DFT results

Calculations on a neutral Zn antisite on the Sn site (Zn_Sn) in SnZn2GeO6 (R3) (supercell size: 40 atoms) with DFT (PBE) yield a total magnetic moment per cell of 1.998 Bohr magnetons and a maximum spin magnetic moment on a single atom of 0.163 Bohr magnetons. Calculations on wurtzite SiGe with HSE06@PBE yield a theoretical largest eigenvalue gap in the neighborhood of the Fermi level of 0.957 eV and a theoretical electronic gap between occupied and empty levels of 0.957 eV. As measured, Si0.5Ge0.5 (alloy, amorphous) has an optical gap of 1.45 eV (film, hydrogenated a-Si,Ge:H, about 50 at.% Ge, glow discharge, Tauc plot). Calculations on Hf2CN (R-3m) with DFT (PBEsol) yield a lattice parameter a of 3.219 Å and a lattice parameter c of 15.77 Å. Calculations on anatase TiO2 (I4_1/amd) with MACE-MPA-0 (machine-learned potential) yield a V/N of 11.8 Å³/atom. When it is measured, the volume is 12.01 Å³/atom (diffraction). Calculations on P substituting for Si (site 4 of 6) in Ge2Si3 (Cm) (1 in 18) with r2SCAN meta-GGA (remark: doubtful) yield a lattice parameter a of 12.93 Å. Calculations on Li4SiGeO6 (Cm) with DFT (PBEsol) yield an effective mass of electrons of 0.57 m0. With r2SCAN meta-GGA, we obtain for the (110) surface of chalcopyrite CdGeAs2 (I-42d) (4.3 Å film) an electron affinity χ of 4.39 eV. Calculations on the neutral Cd vacancy (V_Cd) in CdLu2S4 (Fd-3m) (supercell size: 28 atoms) with r2SCAN meta-GGA yield a mean radial displacement of the defect's first coordination shell (positive outward) of 0.038 Å and a maximum host-atom displacement of 0.040 Å. Calculations on MoSeTe (P6_3mc) with DFT-LDA yield a compression modulus of 50 GPa. Calculations on a film with its surfaces parallel to the (001) planes of FeSi (about 9 Å thick, with ruthenium in place of the outermost iron) with DFT (PBEsol) yield a N(E) within ~0.2 eV of E_F of 0.941 states/eV per atom, a spin polarisation near the Fermi level of -31.50 % and a maximum spin magnetic moment on a single atom of 0.530 Bohr magnetons. With DFT (PBEsol), we obtain for the Pt3Co2Fe(110) surface (P4/mmm) (5.6 Å slab) a theoretical band gap E_g of 0.00 eV. Calculations on Ga5In2P5As2 (R3m) with r2SCAN+rVV10 yield a ΔE_f of -0.42 eV per atom.